{"compound": "MoSeTe", "space_group": "P6_3mc, No. 186", "method": "GW (G₀W₀@LDA)", "remark": "doubtful", "calculated VBM–CBM gap [eV]": 0.79}
{"compound": "ordered Si3.5Ge0.5C3", "space_group": "R3m, No. 160", "system": "at 4 GPa", "method": "GFN1-xTB (tight binding)", "mean atomic volume [A^3/atom]": 12.6}
{"compound": "vanadium pentasulfide", "space_group": "P2/m, No. 10", "system": "at 1.5 GPa", "method": "LDA", "net magnetization [μB/atom]": 0.10}
{"compound": "GaN4Y3", "space_group": "P3m1, No. 156", "method": "PBE", "lowest ω_opt(Γ) (< 0 if imaginary) [cm⁻¹]": 85.57}
{"compound": "CoIrNi2Si8", "space_group": "R-3m, No. 166", "system": "under uniaxial strain of -2% in the [0001] direction", "method": "r²SCAN", "density of states within about 0.4 eV of the Fermi energy [states/eV per atom]": 0.182}
{"compound": "Mg4ReN4", "space_group": "P-43m", "system": "-3% biaxial strain in the (001) plane", "method": "MACE-MPA-0 (machine-learned potential)", "mean atomic volume [A^3/atom]": 12.1}
{"compound": "AlAsGa2P2", "space_group": "I-4m2, No. 119", "method": "PBEsol", "direction-averaged hole mass m_h (harmonic mean) [m_0]": 0.211, "Hill-averaged shear modulus G_H [GPa]": 47.18, "E_VRH [GPa]": 118.4, "C11 [GPa]": 153.2, "C12 [GPa]": 30.40}
{"compound": "BaFLiTe", "space_group": "P4/nmm, No. 129", "system": "(110) biaxial strain, ε = -1.6%", "method": "PBEsol", "total energy per atom referenced to zero strain [meV/atom]": 2.583, "mean in-plane stress σ_∥ (positive = tensile) [GPa]": -1.076}
{"compound": "TaNbC2", "space_group": "R-3m", "system": "+1.5% uniaxial strain along [0001]", "method": "PW91", "density of states within about 0.2 eV of the Fermi energy [states/eV per atom]": 0.339, "mean Fermi velocity ⟨v_F⟩ [10⁵ m/s]": 7.466}
{"compound": "ordered Sn0.5Ge0.25Si0.25", "space_group": "Pmm2, No. 25", "method": "PBE", "lowest ω_opt(Γ) (< 0 if imaginary) [cm⁻¹]": 58.09}
{"compound": "Cs4F12MnPd3", "space_group": "R-3m, No. 166", "method": "r²SCAN", "net magnetization [μB/atom]": 0.15}
{"compound": "α-sodium aluminate", "space_group": "R-3m, No. 166", "system": "(0001) biaxial strain, ε = +1.2%", "method": "GLLB-SC", "electron band mass [m_0]": 0.44}
{"compound": "Al4Te2SeS", "space_group": "P3m1", "system": "-1.6% biaxial strain in the (0001) plane", "method": "PBE0@PBE", "calculated VBM–CBM gap [eV]": 2.02}
{"compound": "GaIn5Li6", "space_group": "P3m1, No. 156", "method": "SevenNet-0 (machine-learned potential)", "remark": "without LO-TO splitting", "top zone-centre optical mode [cm⁻¹]": 261}
{"compound": "NiAs-type TiSb", "space_group": "P63/mmc", "method": "PBE", "density of states within about 0.2 eV of the Fermi energy [states/eV per atom]": 0.900, "mean Fermi velocity ⟨v_F⟩ [10⁵ m/s]": 2.519}
{"compound": "SrMnSn2", "space_group": "I4/mmm", "method": "r²SCAN", "remark": "not the ground state", "density of states within about 0.2 eV of the Fermi energy [states/eV per atom]": 0.502, "spin polarization near the Fermi level [%]": 13.66, "maximum local spin moment [μ_B]": 4.095}
{"compound": "ordered In0.75Ga0.25P", "space_group": "P-43m, No. 215", "method": "AM05", "mean atomic volume [A^3/atom]": 24.4}
{"compound": "gamma-CuTi", "space_group": "P4/nmm, No. 129", "method": "r²SCAN", "mean atomic volume [A^3/atom]": 14.1, "experimental value": "volume = 14.22 Å³/atom (diffraction)"}
{"compound": "Bi2GeTe4", "system": "2D form, +1.6% in-plane biaxial strain", "method": "r²SCAN", "remark": "doubtful", "EA [eV]": 5.09}
{"compound": "CuMgZn", "space_group": "Imma, No. 74", "system": "(001) biaxial strain, ε = -0.8%", "method": "PET-MAD-S 1.6 (machine-learned potential)", "total energy per atom referenced to zero strain [meV/atom]": 0.898, "mean in-plane stress σ_∥ (positive = tensile) [GPa]": -1.257}
{"compound": "B2 iron monoaluminide", "system": "under uniaxial strain of +2% in the [001] direction", "method": "LDA", "net magnetization [μB/atom]": 0.33}
{"compound": "GaAlAs2", "space_group": "Pmn21", "method": "GFN1-xTB (tight binding)", "mean atomic volume [A^3/atom]": 22.8}
{"compound": "ZrTa2Nb3N6", "space_group": "C2/m", "method": "PBE", "remark": "doubtful: the cell's symmetry or starting geometry may have kept it from a lower structure", "shortest Ta–neighbor distance in the first coordination shell [Å]": 2.190, "maximum distance from Ta to its first-shell neighbors [Å]": 2.244}
{"compound": "NiSO4", "space_group": "Cmcm", "method": "PBE+U", "net magnetization [μB/atom]": 0.00}
{"compound": "AlWN2", "space_group": "R-3m", "method": "PBEsol", "density of states within about 0.2 eV of the Fermi energy [states/eV per atom]": 0.246, "mean Fermi velocity ⟨v_F⟩ [10⁵ m/s]": 6.876}
{"compound": "C2SiTi", "space_group": "P3m1, No. 156", "method": "optB86b-vdW", "mean atomic volume [A^3/atom]": 11.7}
{"compound": "AlGaN3Sc", "space_group": "Cc, No. 9", "method": "SevenNet-0+D3(BJ) (machine-learned potential)", "Hill-averaged shear modulus G_H [GPa]": 68.41, "E_VRH [GPa]": 181.6, "Poisson's ratio (Voigt–Reuss–Hill average)": 0.328, "isotropic aggregate V_P [km/s]": 7.903, "S-wave velocity of the polycrystalline material [km/s]": 4.003, "Debye temperature from elastic constants [K]": 585.0}
{"compound": "C2Mo3N2Nb", "space_group": "Pm, No. 6", "system": "(010) biaxial strain, ε = -2.4%", "method": "LDA", "calculated VBM–CBM gap [eV]": 0.00}
{"compound": "ordered Mg0.25Zn0.75O", "space_group": "P-43m, No. 215", "system": "under uniaxial strain of +3% in the [001] direction", "method": "rigid-ion Morse (force field)", "mean atomic volume [A^3/atom]": 11.8}
{"compound": "MoReS2Te2", "space_group": "P3m1, No. 156", "method": "LDA", "density of states within about 0.2 eV of the Fermi energy [states/eV per atom]": 0.431}
{"compound": "1T-platinum diselenide", "method": "rev-vdW-DF2", "remark": "without LO-TO splitting", "top zone-centre optical mode [cm⁻¹]": 213}
{"compound": "ordered In0.5Al1.5O3", "space_group": "R3, No. 146", "method": "MACE-MPA-0+D3(BJ) (machine-learned potential)", "K_0 [GPa]": 212}